With r2SCAN, we obtain for orthorhombic Cu2TiSeTe2 (Cmc21) a lattice constant a of 12.74 Å, a lattice constant b of 6.446 Å, a lattice constant c of 6.296 Å, a density of 6.539 g/cm³, a mean distance to the nearest neighbour of 2.459 Å and a shortest distance from Te to its first shell of neighbours of 2.624 Å.

Calculations on monoclinic Ti2Si2O7 (C2/m) with MACE-MPA-0 (machine-learned potential) (remark: without LO-TO splitting) yield a highest zone-center phonon frequency of 1125 cm⁻¹.

With PBEsol, we obtain for Pb2Sc2O5 (P4/mmm) a mean electron effective mass of 0.25 electron masses.

Calculations on rhombohedral ordered In0.2Al0.8P0.8Sb0.2 (R3m) with M06-HF yield a computed smallest direct gap of 5.657 eV.

With r2SCAN, we obtain for orthorhombic WMo3VC5 (Amm2) (+2% strain along [001], no Poisson relaxation) a density of states within about 0.2 eV of the Fermi level of 0.376 states/eV per atom, an energy relative to the unstrained cell of 7.219 meV/atom and a uniaxial stress, positive in tension of 11.47 GPa.

With r2SCAN, we obtain for Cu5AuSn2 (Amm2) (-2.25% biaxial strain in the (001) plane, other dimensions held) a mean distance to the nearest neighbour of 2.606 Å, a shortest distance from Sn to its first shell of neighbours of 2.665 Å and a longest distance from Sn to its first shell of neighbours of 2.982 Å.

Calculations on tetragonal BaPbTiNbO6 (I4/mmm) (P = 3 GPa) with r2SCAN yield a density of states within about 0.4 eV of the Fermi level of 0.232 states/eV per atom.

With r2SCAN, we obtain for Cr2Au5Si (Pbam) (remark: not the ground state) a density of 13.88 g/cm³, a mean distance to the nearest neighbour of 2.694 Å, a lattice constant a of 5.681 Å, a lattice constant b of 11.27 Å, a lattice constant c of 4.175 Å and a mean distance from the Cr site to its 12 nearest neighbours of 2.893 Å.

Calculations on monoclinic ordered Hf0.5Ti0.5TaO4 (P2/m) with SCAN yield a net magnetic moment of 0.2 μB per atom.

Calculations on MnPt2Co3 (C2/m) (-0.75% uniaxial strain along [010]) with PBEsol yield a longest distance from Mn to its first shell of neighbours of 2.604 Å and a mean transverse strain of 0.307 %.

With PBEsol, we obtain for orthorhombic Mn2Rh4NiPd (Cmmm) (constrained to the Ti2Rh4NiPd lattice) a net magnetic moment of 0.8 μB per atom.

Calculations on Ba2CaMgCd2Sb2As2 (Cm) with r2SCAN yield a mean electron effective mass of 0.42 electron masses.

In experiments on unstrained MgWO4 (P2/c), the band gap is 4.95 eV (77 K, excitation threshold of thermally stimulated luminescence). Calculations on wolframite-type MgWO4 (P2/c) (-1% strain applied along the [010] axis) with RS-DDH yield a computed smallest direct gap of 5.609 eV.

In experiments on C4H12CuN2O4 (P21/c) at ambient pressure, the volume is 8.71 Å³/atom (295 K, diffraction). Calculations on monoclinic C4H12CuN2O4 (P21/c) (P = 1 GPa) with rVV10 yield a volume of 8 Å³ per atom.

With r2SCAN, we obtain for cubic TiV2Mn (Fm-3m) (constrained to the TiV2Mo lattice) (remark: doubtful) a bulk modulus of 110 GPa.

Calculations on monoclinic MoAu5 (P2/m) (-1.6% (001) biaxial strain) with PBEsol yield a volume of 17 Å³ per atom.